PBEsol run on potassium hafnium nitride (KHf2N3) (P-3m1) finished: elastic Debye temperature = 436.9 K
HSE06 run on intermetallic Ba2Rh (P6_3mc) finished: density of states within about 0.2 eV of the Fermi level = 0.549 states/eV per atom, shear modulus (Hill average) = 5.26 GPa, Young's modulus (Hill average) = 13.68 GPa, elastic constant C11 = 31.19 GPa, elastic constant C12 = 12.64 GPa, elastic constant C13 = 5.03 GPa
HSE06 run on zinc-blende CdSe (F-43m), +1.5% uniaxial strain along [110] finished: volume = 29.1 Å³/atom; vs experiment: unstrained CdSe (P63mc): volume = 28.05 Å³/atom (diffraction)
LDA run on intermetallic Nb3Co (Fm-3m) finished: calculated band gap = 0.00 eV
LDA run on Ga2B2AsP3 (Pm) finished: formation energy = -0.19 eV/atom
LDA run on Ca1 Cl2 I2 Rb2 (I4/mmm), +1% biaxial strain in the (001) plane finished: calculated smallest direct gap = 3.962 eV
r2SCAN run on ordered InP0.5Sb0.5 (Cm) finished: highest zone-centre vibration of the computed cell = 311.0 cm⁻¹
WC run on intermetallic LaYGa2In2 (P-3m1) finished: calculated band gap = 0.00 eV
PBEsol+SOC run on intermetallic Mn4Fe2AlPb (I4/mmm) finished: density of states within about 0.4 eV of the Fermi level = 0.981 states/eV per atom, largest spin moment on one atom = 2.200 μB, largest orbital moment on one atom, in size = 0.051 μB, energy of mixing from Mn2FePb and Mn2FeAl in the P4/mmm structure = 65.03 meV/atom
MACE-MPA-0 (machine-learned potential) run on intermetallic TiRuPdPt (Pmmm) finished: lowest optical phonon at the zone centre (negative if imaginary) = 115.2 cm⁻¹
HSE06 run on gadolinium scandium sulfide (Gd3ScS) (Pm-3m) finished: net magnetic moment = 4.95 μB/atom
r2SCAN run on Ag1 Au1 Cu2 Si4 Sr2 (C222) finished: longitudinal speed of sound in a polycrystal = 4.984 km/s, transverse speed of sound in a polycrystal = 2.849 km/s, elastic Debye temperature = 355.3 K
PET-OMat-S (machine-learned potential) run on D019 WCo3, -3% biaxial strain in the (0001) plane (remark: without LO-TO splitting) finished: highest zone-center phonon frequency = 337 cm-1
PBEsol run on InBi (P4/nmm), +0.8% biaxial strain in the (001) plane (remark: without LO-TO splitting) finished: highest zone-center phonon frequency = 114 cm-1
HISS run on α-SnS, +3% biaxial strain in the (001) plane, other dimensions held finished: lowest optical phonon at the zone centre (negative if imaginary) = 34.25 cm⁻¹
PBEsol run on intermetallic FeCo3Pd2 (P2/m) finished: mean distance from the Pd site to its 12 nearest neighbours = 2.614 Å